Simulation summary

When a (110) slab of tetragonal CoNiSi2 (P4/mmm) (5.9 Å film) is calculated with PBEsol, the mean distance to the nearest neighbour is 2.341 Å, the distance between the film's outermost nuclei is 4.057 Å and the shortest distance between two atoms is 2.264 Å. We ran HSE06@PBE on a two-dimensional crystal of hexagonal In2SeS (P6_3mc) (2 layers) and found that its computed smallest direct gap is 1.914 eV. When a (11-20) slab of trigonal InGaSb2 (P3m1) (6.7 Å film) is calculated with PET-MAD-S 1.6 (machine-learned potential), the surface energy is 0.45 J/m². When a P(Sb) center in indium antimonide (InSb) (1 in 16) is calculated with PBE, the lattice constant a is 6.595 Å, the mean distance from the doped site to its 4 nearest neighbours is 2.642 Å and the change in volume per atom is -1.992 %. We ran SevenNet-0 (machine-learned potential) on ferroelectric lithium tantalate and found that its volume is 10.9 Å³ per atom. In the lab, it shows a volume of 10.57 Å³/atom (293 K, diffraction). When monoclinic CoNiAl2 (P2_1) is calculated with PBEsol, the volume is 11.9 Å³ per atom. When a (110) slab of B2 CoFe (Pm-3m) (12.1 Å film) is calculated with LDA, the net magnetic moment is 2.22 μB per atom. When a two-dimensional crystal of trigonal MoSeTe (P-3m1) (2 layers) is calculated with RPBE, the mean electron effective mass is 0.59 electron masses.